How well do first-principles methods describe UCu2Si2 (I4/mmm)?

Lattice constant c
- calculated, DFT-PBEsol: 9.939 Å
- lab: 9.939 Å (polycrystal, X-ray powder diffraction)
- lab: 9.946 Å (ThCr2Si2 type)

Band gap
- calculated, DFT-HSE06: 0.00 eV
- calculated, optB88-vdW: 0.00 eV
- calculated, rVV10: 0.00 eV
- calculated, HISS: 0.00 eV
- calculated, HSEsol: 0.00 eV
- calculated, DFT (LDA): 0.00 eV
- calculated, DFT-PBE: 0.00 eV
- calculated, optB88-vdW+SOC: 0.00 eV
- calculated, TASK: 0.00 eV
- calculated, PBEsol+SOC: 0.00 eV
- calculated, DFT-PBEsol: 0.00 eV
- calculated, AM05+SOC: 0.00 eV
- calculated, DFT-r2SCAN: 0.00 eV
- calculated, LDA (VWN): 0.00 eV
- lab: 0 eV (a metal, no gap)

Net moment
- calculated, LDA (VWN): 0.437 μB/atom
- calculated, DFT (LDA): 0.443 μB/atom
- calculated, DFT-PBE: 0 μB/atom
- calculated, AM05+SOC: 0 μB/atom
- calculated, TASK: 0.529 μB/atom
- calculated, optB88-vdW+SOC: 0 μB/atom
- calculated, optB88-vdW: 0 μB/atom
- calculated, rVV10: 0 μB/atom
- calculated, HSEsol: 0.544 μB/atom
- calculated, DFT-r2SCAN: 0 μB/atom
- calculated, DFT-HSE06: 0.545 μB/atom
- calculated, HISS: 0.067 μB/atom
- calculated, DFT-PBEsol: 0.464 μB/atom
- calculated, PBEsol+SOC: 0 μB/atom
- lab: 0.35 μB (saturation moment per atom, single crystal, 2 K, magnetisation)
- lab: 0.31 μB (saturation moment per atom, single crystal, 4.2 K, magnetisation)

Volume
- calculated, DFT-HSE06: 16.16 Å³/atom
- calculated, DFT-r2SCAN: 15.85 Å³/atom
- calculated, DFT-PBEsol: 15.12 Å³/atom
- calculated, SevenNet-l3i5 (machine-learned potential): 15.48 Å³/atom
- calculated, PET-OMat-S (machine-learned potential): 15.62 Å³/atom
- calculated, HSEsol: 15.68 Å³/atom
- calculated, MACE-MPA-0 (machine-learned potential): 15.77 Å³/atom
- calculated, optB88-vdW: 15.87 Å³/atom
- calculated, DFT-PBE: 15.77 Å³/atom
- lab: 15.75 Å³/atom (diffraction)

Lattice constant a
- calculated, DFT-PBEsol: 3.899 Å
- lab: 3.984 Å (ThCr2Si2 type)
- lab: 3.981 Å (diffraction)